DFT results

VCo3 [P63/mmc] by OFR2 => ΔHf -0.19 eV atom⁻¹
Mn1 P1 Se3 [R-3, no. 148] by rev-vdW-DF2 (remark: in its own antiferromagnetic order) => magnetization M 0.00 μB per atom
B1 Be4 [P4/nmm, no. 129] by r2SCAN0 => C33 311 GPa, C44 183 GPa, C66 119 GPa
C14 Laves phase TiCr2 by DFT-PBEsol => a-axis length 4.826 Å, c-axis length 7.729 Å; vs experiment: a = 4.9 Å (hP12)
Bi2 Ge3 O9 [P63/m, no. 176] by HSE06, corrected for spin-orbit coupling => calculated direct band gap 4.53 eV
O4 W1 Zn1 [P2/c, no. 13] by optB86b-vdW => compression modulus 152 GPa; vs experiment: bulk modulus = 145 GPa (wolframite)
Tl2Hg3Te4 [C2/c] by DFT-PBE => calculated direct band gap 0.77 eV; vs experiment: optical gap = 0.9 eV (at an unstated temperature)
tetragonal PbTiO3 [P4mm, no. 99] by revTPSS => cell volume per atom 12.5 Å³/atom; vs experiment: volume = 12.68 Å³/atom (298 K, diffraction)
Cl2 Hg1 [Pnma, no. 62] by LAK => ΔHf -0.81 eV atom⁻¹; vs experiment: formation enthalpy = -224.3 kJ/mol (298.15 K)
3C-Ag by r2SCAN+D3 => longitudinal sound speed 3.85 km s⁻¹, transverse sound velocity 1.76 km s⁻¹, θD 227 K; vs experiment: longitudinal speed of sound = 3.65 km/s (polycrystal, 295 K), transverse speed of sound = 1.61 km/s (polycrystal, 295 K), Debye temperature = 215 K (fcc)
rock-salt MnO [Fm-3m, no. 225] by DFT-r2SCAN (remark: without LO-TO splitting) => highest optical phonon frequency at Γ 236 cm⁻¹; vs experiment: highest zone-centre phonon = 267.8 cm⁻¹ (rock salt, paramagnetic, single crystal, 300 K, inelastic neutron scattering)
A15 Mo3Ga by DFT-r2SCAN => cell volume per atom 15.1 Å³/atom; vs experiment: volume = 15.06 Å³/atom (65 K, diffraction)